Calculated properties

formula	symmetry	system	experiment	method	remark	result
ordered Ga$_{0.5}$Al$_{0.5}$BN$_2$	P3m1, #156	under 2 GPa	-	rev-vdW-DF2	-	computed band-gap energy 0.00 eV
PbSnO$_3$	R32, #155	-	PbSnO3 (Fd-3m): band gap = 2.8 eV (powder, UV-vis diffuse reflectance)	GW (G0W0@PBEsol)	-	computed band-gap energy 2.25 eV
CoNi$_3$Ge$_2$Si$_2$	Pm, #6	-	-	PET-MAD-S 1.6 (machine-learned potential)	-	volume per atom 12.5 Å3/atom
Ta$_5$Cr$_5$N$_{12}$	P321, #150	-	-	MACE-MPA-0 (machine-learned potential)	without LO-TO splitting	highest optical phonon frequency at Γ 581 cm⁻¹
Sr$_2$Zr$_2$Sb$_3$Cl$_3$	Amm2, #38	-	-	DFT-PBE	-	volume per atom 31.6 Å3/atom
GdCrBi3	Pbcm	-	-	PBE+U	-	largest local spin magnetic moment μ$_{spin}$ 6.940 μ_B
BaAg$_2$Pb	R$\bar{3}$m, #166	under uniaxial strain of -1% in the [0001] direction	-	PET-OMat-S (machine-learned potential)	-	volume per atom 30.5 Å3/atom
Sn$_2$PbSi$_5$	Pm, #6	-	-	DFT-PBE	-	cell parameter a 5.977 Å; b-axis length 4.201 Å; unit cell dimension c 8.380 Å; ρ$_{calc}$ 4.617 g/cm^3; mean nearest-neighbour (NN) spacing 2.465 Å; angle β between the conventional lattice vectors a and c 90.30 deg
WGeSi	Cmmm, #65	+2.4% (001) biaxial strain	-	DFT-PBE	-	density of states N(E) averaged over approximately E$_F$ ± 0.2 eV 0.240 states/eV per atom; strain energy 23.36 meV/atom; half-trace of the in-plane stress tensor (compression negative) 10.14 GPa
SnGeSi4	C222	-	-	GFN1-xTB (tight binding)	-	v$_L$ (polycrystal) 5.974 km s⁻¹; polycrystalline transverse sound velocity 3.184 km s⁻¹; elastic-constant Debye temperature T$_D$ 368.3 K
ordered TaSe$_{1.5}$S$_{0.5}$	-	2D form	-	DFT-PBE	doubtful	density of states N(E) averaged over approximately E$_F$ ± 0.2 eV 0.441 states/eV per atom
Hf2Ti2S4TeSe3	-	sheet, -0.75% uniaxial strain along a shortest lattice vector	-	revPBE	doubtful	ionization potential (IP) 5.30 eV
O3-NaRuO$_2$	-	uniaxial strain ∥ [0001]: -4.5%, transverse dimensions constant	-	DFT-PBE	-	lowest optical phonon frequency at Γ (imaginary shown as negative) 202.5 cm⁻¹
Ga$_5$SbN$_4$As$_2$	P3m1, #156	-	-	TPSS	-	density of states N(E) averaged over approximately E$_F$ ± 0.4 eV 0.152 states/eV per atom
tetragonal HfO$_2$	-	under uniaxial strain of -1.6% in the [100] direction	unstrained HfO2 (phase not stated): smallest direct gap = 5.9 eV	B3LYP	-	computed minimum vertical band gap 6.672 eV
Ge$_3$N$_4$	P31c, #159	-	-	DFT-HSE06	-	computed minimum vertical band gap 3.837 eV